First-principles data

Sc2InAl3Cd3O12 [Cm] by DFT-r2SCAN → enthalpy of formation -2.6 eV atom⁻¹
Ta2O5 [Cmmm, no. 65], +0.75% strain applied along the [010] axis by SevenNet-0 (machine-learned potential) → volume per atom 14 Å³/atom; vs experiment: unstrained Ta2O5 (Pmmm): volume = 12.73 Å³/atom (diffraction)
ZrTaCSi [R3m, no. 160] by MACE-MPA-0 (machine-learned potential) → volume per atom 15 Å³/atom
LiPt2InF8 [I422, no. 97] by DFT-PBE → effective mass of electrons 1.23 m_0